DFT results

crystal	space group	system	theory	remark	result	measured
tetragonal zircon bismuth vanadate	#141	-	MS1	-	calculated min. direct gap 2.820 eV	-
Mo2RhNi intermetallic	#123	-	r2SCAN+rVV10	-	V/N 14 Å3/atom	-
potassium selenide	#62	-	DFT (PBEsol)	-	lowest zone-center optical phonon frequency (negative if imaginary) 33.89 cm-1; ε∞ (isotropic average) 3.795; orientationally averaged refractive index in the long-wavelength limit 1.948	-
Cd2Zn2STe3	#38	-	AK13	-	ε∞ (isotropic average) 6.327; orientationally averaged refractive index in the long-wavelength limit 2.515	-
vanadium lithium copper carbide V4LiCuC2	#187	fixed V4AuCuC2 cell	DFT (PBEsol)	-	phonon resistivity ρph perpendicular to c at room temperature 76.72 μΩ·cm; phonon-limited electrical resistivity ρc at room temperature 71.20 μΩ·cm; EPC constant λ 0.848; electronic mean free path ℓ at room temperature 1.897 nm	-
Zr2RuPd	Fm-3m	-	MS2	-	electronic DOS in a window of about ±0.2 eV centered on the Fermi energy 0.805 states/eV per atom; avg. Fermi velocity vF 4.410 10⁵ m/s	-
ZrNbRu intermetallic	#107	-	DFT (PBEsol)	-	V/N 17 Å3/atom	-
calcium titanium oxide Ca2TiO4	#139	-	hybrid DFT (HSE06)	-	calculated bandgap energy 3.5 eV	-
Li2O	Pnma	+1.6% uniaxial strain along [100]	DFT (PBEsol)	-	V/N 8 Å3/atom	unstrained Li2O (Fm-3m): volume 8.19 Å³/atom (diffraction)
In3Al2As4Sb	#44	-	hybrid DFT (HSE06)	-	E_form -0.4 eV/atom	-
Hf2NbAu intermetallic	#123	-	DFT (r2SCAN)	-	V/N 19 Å3/atom	-
Cs2Cd2F4BrCl	#107	fixed Rb2Cd2F4BrCl cell	r2SCAN+D4	-	lowest zone-center optical phonon frequency (negative if imaginary) 42.43 cm-1; ε∞ (isotropic average) 2.649; orientationally averaged refractive index in the long-wavelength limit 1.628; signed birefringence (nε − nω) 0.027	-
scandium indium nitride Sc4InN5	#87	-	DFT (r2SCAN)	-	V/N 12 Å3/atom	-
strontium copper silicide SrCuSi	#187	-	hybrid DFT (HSE06)	-	electronic DOS in a window of about ±0.2 eV centered on the Fermi energy 0.465 states/eV per atom; avg. Fermi velocity vF 6.125 10⁵ m/s	-
NbTiMo2 intermetallic	#216	-	LDA (VWN)	-	electronic DOS in a window of about ±0.2 eV centered on the Fermi energy 1.086 states/eV per atom; avg. Fermi velocity vF 5.176 10⁵ m/s	-
CaPtAu2 intermetallic	#123	-	BLYP	without LO-TO splitting	highest Γ-point phonon frequency 195 cm-1	-